Simulation summary

Li3Mn2As2 (P4mm) by r2SCAN meta-GGA → magnetization M 0.0 μ_B/atom
BrF (P1) by r2SCAN+rVV10 → formation energy from the elements -0.6 eV/atom
Hg2Rb (Fd-3m) by r2SCAN meta-GGA → formation energy from the elements -0.2 eV/atom
ThSbS (P4/nmm) by r2SCAN meta-GGA → magnetization M 0.0 μ_B/atom
2H-PbI2 by r2SCAN+rVV10 → mass density 6.03 g/cc, energy above the convex hull of competing phases -732 meV/atom, cohesive energy 2.74 eV/atom; vs observed: density = 6.16 g/cm³ (2H), cohesive energy = 1.97 eV per atom
InMg2AgTe4 (P-42m) by HSEsol → computed energy band gap 1.5 eV
LuAsO4 (I41/a) by r2SCAN meta-GGA → computed energy band gap 4.6 eV
CuNi4LaH6 (P3m1) by r2SCAN meta-GGA → V/N 9 Å³/atom
ScTl3F6 (C2/c) by r2SCAN meta-GGA → magnetization M 0.0 μ_B/atom
Ni5O8 (C2/m) by r2SCAN meta-GGA → site magnetic moment (max.) 1.50 Bohr magnetons, μ_0M 0.00 T, ferromagnetic stabilization energy relative to the lowest competing magnetic order -28.5 meV per magnetic atom
HgBiF5 (P3m1) by r2SCAN meta-GGA → mass density 8.26 g/cc, energy above the convex hull of competing phases 103 meV/atom, cohesive energy 3.10 eV/atom
Cr2Tl3Cs3Te6 (P-62m) by r2SCAN meta-GGA → mass density 4.93 g/cc, energy above the convex hull of competing phases 84 meV/atom, cohesive energy 2.71 eV/atom
NaAgO2 (Cmcm) by r2SCAN+rVV10 → magnetization M 0.0 μ_B/atom
Ba2CuUO6 (I4/m) by r2SCAN meta-GGA → magnetization M 0.0 μ_B/atom
Ac2NiBaO5 (Immm) by r2SCAN+U → magnetization M 0.0 μ_B/atom
RbCdN3O6 (R3) by r2SCAN meta-GGA → magnetization M 0.0 μ_B/atom
MoHoBS (P63mc) by DFT (PBE) → formation energy from the elements -0.7 eV/atom
KMoS2 (P-1) by r2SCAN meta-GGA → V/N 20 Å³/atom
TaUN2 (Pnma) by r2SCAN meta-GGA → mass density 14.65 g/cc, energy above the convex hull of competing phases -49 meV/atom, cohesive energy 7.24 eV/atom, DOS at E_F 0.43 per eV per atom
Fe3Cr3S8 (R-3m) by r2SCAN meta-GGA → mass density 3.93 g/cc, energy above the convex hull of competing phases 8 meV/atom, cohesive energy 4.26 eV/atom, DOS at E_F 0.59 per eV per atom
NaSbS2 (Cc) by r2SCAN+rVV10 → magnetization M 0.0 μ_B/atom
Tc2SrAs2 (I4/mmm) by r2SCAN+rVV10 (remark: the magnetic order is undecided) → site magnetic moment (max.) 0.79 Bohr magnetons, μ_0M 0.20 T, spin polarization ratio at the Fermi energy (absolute value) 7 %, ferromagnetic stabilization energy relative to the lowest competing magnetic order 1.2 meV per magnetic atom
K4HgAs2 (R-3m) by HSE06 hybrid DFT → computed energy band gap 1.4 eV
Li8Bi2PdO10 (C2/m) by r2SCAN meta-GGA → V/N 10 Å³/atom; vs observed: volume = 10.37 Å³/atom (diffraction)